DFT results

Crystal	Space group	System	measured	Theory	Result
Mo-Ir compound MoIr8	I4/mmm, tetragonal	-	-	SevenNet-0 (machine-learned potential)	C44 105.3 GPa; Poisson's ratio νH in the Hill approximation 0.389; longitudinal wave velocity of the polycrystalline aggregate 4.530 km s⁻¹; shear sound speed (polycrystalline) 1.928 km s⁻¹; Debye temperature from elastic constants 265.2 K
La-Pt-Zn compound LaPt2Zn2	I4/mmm, tetragonal	-	-	DFT-PBEsol	softest optical mode frequency at q = 0 (negative if unstable) 70.36 cm^-1
GeClBr	C2/m, monoclinic	-	-	r²SCAN+rVV10	harmonic mean of the directional hole effective masses 1.692 m0
A15 Nb3Pt	Pm-3n, cubic	-	volume = 16.96 Å³/atom (diffraction)	r²SCAN+SOC	volume 17 Å3/atom
Cu2SnS2Te	Imm2, orthorhombic	-	-	MACE-MPA-0 (machine-learned potential)	volume 23 Å3/atom
potassium bismuth chloride KBiCl6	R-3m, rhombohedral	-	-	DFT-PBEsol	volume 33 Å3/atom
zirconium rhenium aluminum silicide Zr3ReAl3Si2	P-62m, hexagonal	+3% strain along [0001], no Poisson relaxation	-	r²SCAN+SOC	density of states within about 0.2 eV of the Fermi energy 0.512 states/eV per atom
CsHTe	P2_1/m, monoclinic	-	-	HISS	theoretical electronic band gap 3.7 eV